DFT results

Compound	Space group	Theory	Volume [A^3/atom]	observed
Sn3TeSe5	P3m1, No. 156	optB88-vdW	28	-
HfNbN2	Pmmn	hybrid DFT (HSE06)	11	-
alpha′-Ag3In	-	PET-MAD-S 1.6 (machine-learned potential)	18	volume 17.79 Å³/atom (diffraction)
CaInSCl	R3m, No. 160	r2SCAN+rVV10	28	-